DFT results

Q: What does PBE give for the (11-20) surface of SnSiC2 (P3m1) (8.4 Å film)?
A: The ionization potential is 4.82 eV.

Q: What does LDA give for a 2D sheet of 3R-MoS2 (N = 3 layers) (remark: doubtful)?
A: The ionization potential is 5.41 eV.
As measured, MoS2 (2H monolayer, P63/mmc) has an ionisation energy of 6.02 eV (monolayer, UPS).

Task: estimate the PBEsol result for orthorhombic ZnAsS(010) surface (No. 62) (7.4 Å thin film).
Answer: ionization potential 4.64 eV

Task: estimate the HSE06 result for monoclinic In2AlPAs2(010) surface (No. 8) (8.3 Å thin film).
Answer: ionization potential 5.62 eV

Task: estimate the PBEsol+D3 result for rhombohedral KO3Br(11-20) surface (No. 160) (17.8 Å thin film).
Answer: ionization potential 6.32 eV

Task: estimate the vdW-DF-cx result for a 2D sheet of monoclinic YLuCl6 (No. 5) (N = 2 layers).
Answer: ionization potential 8.04 eV

Task: estimate the SCAN result for orthorhombic SnGeO4(010) surface (No. 65) (13.3 Å thin film).
Answer: ionization potential 7.81 eV

Q: What does PBE give for trigonal CdHgSeTe(11-20) surface (No. 156) (4.6 Å thin film)?
A: The ionization potential is 5.53 eV.